Computed values

Ga4AlN2As3 in R3m, (11-20) surface, 7.3 Å film by hybrid DFT (HSE06) -> computed lowest direct band-gap energy E_dir 1.809 eV
NiSbO2 in C2221, orthorhombic, neutral vacant antimony site (Va_{Sb}), relative to the pure elements, supercell of 32 atoms by DFT (PBEsol) -> E_f 1.11 eV
Y2Ni8SiGe in Immm, orthorhombic by PET-OMat-S (machine-learned potential) -> E_f -0.56 eV atom⁻¹
SrMgLaIn in F-43m, cubic by DFT (PBEsol) -> elastic tensor component C44 33.78 GPa, VRH Poisson's ratio 0.252, longitudinal wave speed c_L in a polycrystal 3.627 km s⁻¹, v_t (polycrystal) 2.089 km s⁻¹, Debye characteristic temperature from elastic data 219.6 K
MoZnInF6 in P312, trigonal by DFT (PBEsol) -> largest local magnetic moment (spin contribution) 1.916 Bohr magnetons
Ta2Mo2C3 in C2/m by mBEEF -> density of states within about 0.2 eV of the Fermi energy 0.397 states/eV per atom
Ru3Rh4Co7 in P3m1, Mn substituting for Co (site 1 of 7), 4.76% Mn by DFT (PBEsol) -> cell parameter a 2.617 angstrom, c-axis lattice parameter 28.59 angstrom, average distance from the impurity site to the 12 nearest atoms 2.533 angstrom, relative change in volume per atom 0.154 %
CsBeF3 in P212121, orthorhombic, (100) surface plane, slab thickness = 7.2 Å by DFT (PBEsol) -> VBM depth below vacuum 7.12 eV
Cr4Fe5 in I4/mmm, tetragonal by DFT (PBEsol) -> elastic tensor component C13 178.2 GPa, elastic tensor component C33 377.6 GPa, elastic tensor component C44 131.6 GPa, largest local magnetic moment (spin contribution) 2.069 Bohr magnetons, VRH Poisson's ratio 0.298, longitudinal wave speed c_L in a polycrystal 6.871 km s⁻¹
NbGe in P213, cubic, (001) surface plane, slab thickness = 15.3 Å by DFT (PBEsol) -> density of states within about 0.2 eV of the Fermi energy 0.515 states/eV per atom
LaLuO3 in P63/mmc by DFT (PBEsol) -> conduction-band effective mass 0.43 m_0
MgFeIr2 in Fm-3m, cubic, (110) surface plane, slab thickness = 6.4 Å by hybrid DFT (HSE06) -> net magnetic moment μ 1.09 μB per atom
B2 VRu in Pm-3m, Ag substituting for V, 1 in 16 by DFT (PBEsol) -> ΔE_sub 0.80 eV
PbAl2ZrO6 in P-3m1 by r2SCAN+rVV10 -> volume 12.1 Å3/atom
Nb2RuPd5 in Pbam, neutral Ru vacancy, 32-atom cell, from the pure elements by hybrid DFT (HSE06) (remark: doubtful: it includes the strain energy of another functional's geometry) -> E_f 2.84 eV
Pt2Ni5Ga2 in C2/m, (100) surface, 10.5 Å film by OFR2 -> WF 4.49 eV
BaPt4Al4 in I4/m, tetragonal, (100) surface plane, slab thickness = 8.7 Å by r2SCAN+SOC -> WF 4.31 eV
Sc6Si2Te3Se in P-1, triclinic, neutral selenium-on-tellurium antisite (Se_{Te}) (site 1 of 2), relative to the pure elements, supercell of 36 atoms by MACE-MPA-0 (machine-learned potential) -> E_f -0.78 eV
Sc3Se2S in Immm, (100) surface, 5.6 Å film by DFT (r2SCAN) -> mean NN distance 2.575 angstrom, extent of the slab's atomic coordinates along the surface normal 4.039 angstrom, minimum distance between any two atoms 2.425 angstrom
InAlPSb in Cc, monoclinic, (010) surface plane, slab thickness = 12.7 Å by HISS+SOC -> electron affinity χ 3.86 eV
LiH4PCO3 in P21/c, monoclinic by rVV10 -> volume 9.9 Å3/atom [expt.: volume 9.95 Å³/atom (85 K, diffraction)]
V8W in I4/mmm, tetragonal, (101) surface plane, slab thickness = 11.3 Å by hybrid DFT (HSE06) (remark: doubtful: it includes the strain energy of another functional's geometry) -> E_surf 2.75 J m-2
LiAlP2S6 in C2/c by rev-vdW-DF2 -> computed band-gap energy 2.61 eV
InGa5AlAs7 in R3m, neutral Ga vacancy (site 1 of 5), 42-atom cell by DFT (r2SCAN) (remark: doubtful: the moment doesn't fit the electron count, so bands are partly filled on this k-mesh) -> total magnetization of the cell 1.632 Bohr magnetons, largest local magnetic moment (spin contribution) 0.225 Bohr magnetons
beryllium monosulfide (BeS) in P42/mnm, tetragonal by hybrid DFT (HSE06) -> computed band-gap energy 4.28 eV [expt.: BeS (F-43m): band gap 5.5 eV]
KGeF2Cl in P21/m, monoclinic, (010) surface plane, slab thickness = 11.7 Å by r2SCAN+D3(BJ) -> E_surf 0.23 J m-2
LaYPd6 in P4/mmm, tetragonal, neutral vacant palladium site (Va_{Pd}) (next to 8 Pd and 4 Y), 32 atoms per supercell by DFT (r2SCAN) -> density of states within about 0.4 eV of the Fermi energy 0.311 states/eV per atom
LaYAl2 in Fm-3m, cubic, neutral boron interstitial (B_{i}), relative to the pure elements, supercell of 32 atoms by DFT (r2SCAN) -> E_f 0.86 eV
HfGe in Fm-3m, As substituting for Ge, 1 in 16 by r2SCAN+SOC -> density of states within about 0.4 eV of the Fermi energy 0.231 states/eV per atom
Cs2Pb2STe2 in C2/m by hybrid DFT (HSE06) -> computed lowest direct band-gap energy E_dir 1.773 eV
Cd3Zn2S5 in C2, monoclinic, (100) surface plane, slab thickness = 17.9 Å by DFT (PBEsol) -> electron affinity χ 5.01 eV
Pt7Ag2 in P-31m, trigonal, (0001) surface plane, slab thickness = 13.8 Å by r2SCAN+SOC -> WF 5.72 eV